DFT results

When the neutral tantalum vacancy (V_Ta) in LaTa₂N₄ (lanthanum tantalum nitride) [No. 63] (42-site supercell) is calculated with r2SCAN, the average outward displacement of the defect's nearest neighbors is 0.162 angstrom and the maximum host-atom displacement Δr_max is 0.255 angstrom. We ran PBEsol on the (100) surface of YPdAuAg [I-4m2] (8.3 Å film) and found that its surface energy per unit area is 1.34 J/m². We ran PBEsol on the brookite O₂Ti(010) surface (9.2 Å thin film) and found that its surface energy per unit area is 1.00 J/m². In experiments on O2Ti (brookite, Pbca), the mean surface energy is 1 J/m² (calorimetry). We ran LDA on an iridium-on-silicon substitution (Ir_Si) in O₂Si [No. 182] (1 out of 12) and found that its theoretical max. energy gap near E_F is 2.148 eV and its theoretical occupied-unoccupied gap is 0.442 eV. In the lab, undoped O2Si (amorphous, fused silica) shows a band gap of 9.0 eV (298 K). We ran MACE-MPA-0+D3(BJ) (machine-learned potential) on ordered WSe₁.₂₅Te₀.₇₅ [No. 156] and found that its compression modulus is 56 GPa. We ran r2SCAN on the (100) facet of Sr₃Al₂SnGe (strontium aluminum tin germanide) [No. 44] (6.5 Å thin film) and found that its DOS within ~0.2 eV of E_F is 0.595 states/eV per atom. We ran SG4 on intermetallic NiAg₅Au₂In₁₆ [No. 23] and found that its DOS within ~0.4 eV of E_F is 0.385 states/eV per atom. When DyY2PdIn5 [Amm2] is calculated with HSE06 (remark: doubtful: it includes the strain energy of another functional's geometry), the ΔE_mix vs. P6̄2m Y₃PdIn₅ and P6̄2m Dy₃PdIn₅ is -1.600 meV/atom. We ran GFN1-xTB (tight binding) on 1T-NbS₂ (remark: doubtful: it relaxed to a cell whose proportions differ from the given one's by over 8%) and found that its DOS within ~0.4 eV of E_F is 0.939 states/eV per atom. When the intermetallic TiIr₂RhAl₄(112̄0) surface [No. 166] (6.4 Å thin film) is calculated with PBEsol+DMFT (remark: not the ground state), the highest long-lived on-site d-electron moment in the paramagnetic (PM) phase is 0.548 Bohr magnetons, the max. instantaneous d moment is 1.711 Bohr magnetons and the quasi-particle mass in units of the bare band mass is 1.207. We ran HSE06 on the CoGeO₃(001) surface [No. 15] (4.9 Å thin film) and found that its theoretical bandgap is 3.71 eV. When a lead-on-bismuth substitution (Pb_Bi) in MoBiF₆ (molybdenum bismuth fluoride) [No. 148] (1 out of 4) is calculated with r2SCAN, the net spin magnetization integrated over the cell is 11 Bohr magnetons and the largest single-site spin moment (m_max) is 1.984 Bohr magnetons. We ran PBEsol on an aluminum-on-molybdenum substitution (Al_Mo) in CrV₂MoO₆ (chromium vanadium molybdenum oxide) [No. 146] (1 out of 4) (remark: not the ground state; doubtful: the cell isn't fully relaxed) and found that its DOS within ~0.4 eV of E_F is 0.494 states/eV per atom, its spin polarization near the Fermi level is 35.21 %, its net spin magnetization integrated over the cell is 14.27 Bohr magnetons and its largest single-site spin moment (m_max) is 2.117 Bohr magnetons. We ran r2SCAN on intermetallic Nb₅Ga₃ [No. 140] and found that its mean atomic volume is 16.8 A^3/atom. In the lab, it shows a volume of 16.78 Å³/atom (diffraction). When V substituting for Ti in Ag2CuTiS4 [I-42m] (1 in 4) is calculated with HSE06, the DOS within ~0.4 eV of E_F is 0.386 states/eV per atom. When the hcp Au(112̄0) surface [No. 194] (8.5 Å thin film) is calculated with HSE03, the theoretical bandgap is 0.00 eV. In experiments on bulk Au (Fm-3m), the band gap is 0 eV (a metal, no gap).